TaOs2In (Fm-3m)
functional: HSE12s
remark: without LO-TO splitting
maximum zone-center phonon frequency (no LO-TO splitting): 204 cm⁻¹

BaInSb (P3m1, trigonal)
functional: PBEsol
remark: without LO-TO splitting
maximum zone-center phonon frequency (no LO-TO splitting): 133 cm⁻¹

BiCa2Sb2 (Immm, orthorhombic), +2.4% (100) biaxial strain, out-of-plane dimension fixed
functional: PET-MAD-S 1.6 (machine-learned potential)
remark: without LO-TO splitting
maximum zone-center phonon frequency (no LO-TO splitting): 159 cm⁻¹

TaW3 (Immm, orthorhombic)
functional: HISS
remark: without LO-TO splitting
maximum zone-center phonon frequency (no LO-TO splitting): 230 cm⁻¹

In3AlP3As (Cm)
functional: r²SCAN
remark: without LO-TO splitting
maximum zone-center phonon frequency (no LO-TO splitting): 412 cm⁻¹

zinc-blende magnesium telluride, +1% uniaxial deformation along [001]
functional: PBEsol+D3(BJ)-ATM
remark: without LO-TO splitting
maximum zone-center phonon frequency (no LO-TO splitting): 251 cm⁻¹
expt.: unstrained MgTe (phase not stated): zone-centre TO phonon 235 cm⁻¹ (300 K, Raman spectroscopy)

ordered Hg0.25Mg0.75S0.75Se0.25 (R3m, rhombohedral)
functional: PBEsol
remark: without LO-TO splitting
maximum zone-center phonon frequency (no LO-TO splitting): 378 cm⁻¹

boron nitride (BN) (Fmm2, orthorhombic), shear strain of +4.5% between the [100] and [010] directions
functional: rVV10
remark: without LO-TO splitting
maximum zone-center phonon frequency (no LO-TO splitting): 1322 cm⁻¹
expt.: unstrained BN (hexagonal layered (h-BN), P63/mmc): highest zone-centre phonon 1365 cm⁻¹ (powder, Raman spectroscopy)

Au6F8Sr (R-3, rhombohedral)
functional: PET-MAD-S 1.6 (machine-learned potential)
remark: without LO-TO splitting
maximum zone-center phonon frequency (no LO-TO splitting): 392 cm⁻¹

IrMo2Si3 (P4/mmm, tetragonal), +2% equibiaxial strain in (110)
functional: PBEsol
remark: without LO-TO splitting
maximum zone-center phonon frequency (no LO-TO splitting): 364 cm⁻¹

Ga3Ir2Pd (P4/mmm, tetragonal), shear strain of +4.5% between the [100] and [001] directions
functional: r²SCAN
remark: without LO-TO splitting
maximum zone-center phonon frequency (no LO-TO splitting): 250 cm⁻¹

ordered InP0.75Sb0.25 (Amm2, orthorhombic), -0.75% equibiaxial strain in (100)
functional: PET-MAD-S 1.6 (machine-learned potential)
remark: without LO-TO splitting
maximum zone-center phonon frequency (no LO-TO splitting): 312 cm⁻¹

Ga2V2Y (I4/mmm, tetragonal), at a pressure of 15 GPa
functional: PET-OMat-S (machine-learned potential)
remark: without LO-TO splitting
maximum zone-center phonon frequency (no LO-TO splitting): 307 cm⁻¹

CHf2N3Nb2 (P4mm, tetragonal)
functional: PBEsol
remark: without LO-TO splitting
maximum zone-center phonon frequency (no LO-TO splitting): 672 cm⁻¹

vanadium disilicide (VSi2) (Fddd, orthorhombic), -0.5% equibiaxial strain in (100)
functional: HSE06
remark: without LO-TO splitting
maximum zone-center phonon frequency (no LO-TO splitting): 515 cm⁻¹

ordered Mg0.25Cd0.25Zn0.5Te (P-42m, tetragonal)
functional: r²SCAN
remark: without LO-TO splitting
maximum zone-center phonon frequency (no LO-TO splitting): 265 cm⁻¹